Simulation summary

crystal  symmetry  case  method  remark  static dielectric constant  expt.
TaLiO3  #63  -  DFT-PBE  -  9.0  TaLiO3 (LiNbO3 type, R3c): static permittivity = 47 (single crystal, at 1 kHz)
2H-SnS2  -  -  PBE+D3(BJ)  -  15.9  static permittivity = 17.8 (in the basal plane, infrared reflectivity)
ordered Cd0.5Zn0.5S  #156  -  DFT-PBE  doubtful  10.0  -
Al3As2Sb  #44  +1% biaxial strain in the (001) plane  DFT-PBEsol  doubtful  12.5  -
LuGaO3  R3c  -  DFT (LDA)  -  15.0  -
GaInCdS4  #16  -  DFT-PBEsol  -  9.8  -
zinc-blende AlAs  F-43m  -3% biaxial strain in the (001) plane  DFT-PBEsol  -  11.4  unstrained AlAs (zincblende, F-43m): static permittivity = 10.06
Cs2SeBr6  Fm-3m  -0.5% biaxial strain in the (001) plane  DFT-PBEsol  -  8.2  -
6H-ZnS  -  -4.5% uniaxial strain along [0001]  DFT-PBE  -  9.1  unstrained ZnS (cubic, F-43m): static permittivity = 8.32
Lu2O2Se  #164  -  DFT-PBEsol  -  13.6  -
SnLi8O6  #185  -  DFT-PBEsol  -  9.2  -
Al3GaZn2O8  #166  on the lattice of Zn2InAl3O8  DFT-PBEsol  -  10.9  -
Zn2CdMg3Se6  #156  -  DFT-PBE  doubtful  9.2  -
ice VIII (H2O)  -  -1% biaxial strain in the (001) plane  PBE+D3(BJ)  -  4.5  unstrained H2O (ice, P63/mmc): static permittivity = 96.4 (255 K, at 40-80 Hz)
ordered MgSe0.75S0.25  #221  -  DFT-PBE  -  23.1  -
TiO2  #227  -  DFT-PBEsol  -  7.1  TiO2 (rutile, P42/mnm): static permittivity = 100 (298 K)
Ba2ZrTiO6  Fm-3m  -  DFT (LDA)  -  77.1  -
rutile-type CaBr2  -  -  DFT-PBEsol  -  7.7  -
ilmenite TiCdO3  #148  +1% biaxial strain in the (0001) plane  DFT-PBEsol  -  22.6  unstrained TiCdO3 (R-3): static permittivity = 20 (powder, along c, infrared reflectance)
BeLiP  #129  +1.5% biaxial strain in the (001) plane  DFT-PBE  -  16.3  -
Li2O  Fm-3m  -1.6% biaxial strain in the (111) plane  DFT-PBEsol  -  7.0  unstrained Li2O (Fm-3m): static permittivity = 6 (at 7-15 GHz, before irradiation, microwave cavity perturbation)
AlNbO4  P-1  -  DFT-PBEsol  -  16.9  AlNbO4 (C2/m): static permittivity = 12 (ceramic, microwave frequency)
LuScO2Br2  P4mm  -3.6% biaxial strain in the (001) plane, other dimensions held  PBE+D3(BJ)  -  14.1  -
ordered Al0.5Ga0.5F3  #148  +0.75% biaxial strain in the (0001) plane  DFT-PBE  -  5.8  -
B6P  R-3m  -2% biaxial strain in the (10-10) plane  DFT-PBEsol  -  8.0  -
TaAlO4  #119  -2% biaxial strain in the (001) plane  DFT-PBE  -  14.6  -
BiTeCl  #186  +1.5% biaxial strain in the (0001) plane  PBE+D3(BJ)  doubtful  25.5  -
high quartz (SiO2)  -  -  DFT-r2SCAN  -  4.3  SiO2 (amorphous, vitreous silica): static permittivity = 3.8 (293 K)
tetragonal SiS2  I-42d  -  DFT (LDA)  -  8.2  -
α-KHF2  -  +1.5% uniaxial strain along [100], other dimensions held  DFT-PBE  -  6.8  -
ZnSiN2  #166  -3% biaxial strain in the (0001) plane, other dimensions held  DFT-PBE  -  35.1  -
willemite-II Si3N4  #220  +3% biaxial strain in the (111) plane, other dimensions held  DFT-PBE  -  9.8  unstrained Si3N4 (phase not stated): static permittivity = 7.5 (300 K)